DFT results

Q: What does LDA give for MgO₃Zn₂ [#156] (+2.25% (0001) biaxial strain, out-of-plane dimension fixed)?
A: The energy relative to the unstrained cell is 12.33 meV/atom and the mean in-plane stress, positive in tension is 7.322 GPa.

Task: estimate the GFN1-xTB (tight binding) result for Si5C4Ge [R3m] (at 5 GPa).
Answer: volume 13.1 Å³ per atom

Task: estimate the HSE06@PBE result for ZnSiN₂ (zinc silicon nitride) [#160].
Answer: calculated band gap 2.18 eV

Task: estimate the GGA-PBE result for BeV2In2 [Cmce].
Answer: volume 16.8 Å³ per atom

Q: What does GGA-PBEsol give for Co₂OSSb₂ [#6] (remark: doubtful: it includes the strain energy of another functional's geometry)?
A: The formation energy is -0.27 eV per atom.

Q: What does GGA-PBEsol give for Co₅Mo₃ [#155]?
A: The density is 10.04 g/cm³, the mean distance to the nearest neighbour is 2.342 Å, the lattice constant a is 6.364 Å, the lattice constant c is 8.242 Å and the mean distance from the Co site to its first shell of neighbours is 2.620 Å.

Task: estimate the GGA-PBE result for Li2Pd3SeO8 [R-3m].
Answer: density of states within about 0.4 eV of the Fermi level 0.458 states/eV per atom

Q: What does r²SCAN give for ScC2 [P6/mmm] (on the lattice of ScB2)?
A: The density of states within about 0.2 eV of the Fermi level is 0.467 states/eV per atom and the mean Fermi velocity is 6.284 10⁵ m/s.

Q: What does GGA-PBEsol give for Al₂Ni [#164]?
A: The density of states within about 0.2 eV of the Fermi level is 0.383 states/eV per atom, the mean Fermi velocity is 6.331 10⁵ m/s, the Drude plasma energy (mean over directions) is 6.418 eV, the Drude plasma energy (in the basal plane) is 6.409 eV, the Drude plasma energy (along c) is 6.436 eV and the resistivity times mean free path, ρλ (mean over directions) is 9.324 10⁻¹⁶ Ω m².

Task: estimate the GGA-PBEsol result for N₃Ti₂Zr [#139] (-4.5% strain along [100], no Poisson relaxation).
Answer: density of states within about 0.2 eV of the Fermi level 0.361 states/eV per atom, energy relative to the unstrained cell 37.25 meV/atom and uniaxial stress, positive in tension -26.81 GPa

Task: estimate the GGA-PBE result for C₈Si₇Sn [#156] (remark: without LO-TO splitting).
Answer: highest zone-center phonon 926 cm⁻¹

Q: What does GGA-PBEsol give for C₂CrTi [#166] (+0.8% equibiaxial strain in (112̄0))?
A: The lattice constant a is 2.943 Å, the lattice constant c is 14.54 Å, the density is 5.694 g/cm³, the mean distance to the nearest neighbour is 2.060 Å, the shortest distance from C to its first shell of neighbours is 2.041 Å and the longest distance from C to its first shell of neighbours is 2.129 Å.

Q: What does LAK give for C₂W [#180]?
A: The density of states within about 0.2 eV of the Fermi level is 0.301 states/eV per atom.

Task: estimate the MACE-MPA-0 (machine-learned potential) result for GeSi₃ [#160] (+2.4% (0001) biaxial strain, out-of-plane dimension fixed).
Answer: lowest optical phonon at the zone centre (negative if imaginary) 109.7 cm⁻¹

Task: estimate the MEAM (force field) result for bcc iron (+4.5% equibiaxial strain in (111)).
Answer: volume 12.6 Å³ per atom
Experimentally, unstrained Fe (Im-3m) has a volume of 11.64 Å³/atom (10 K, diffraction).

Task: estimate the PBE+D3(BJ) result for In4Te2SeS [P3m1] (+1% uniaxial strain along [11-20]) (remark: doubtful: the gap is so narrow that the bands may be crossed or inverted).
Answer: calculated smallest direct gap 0.138 eV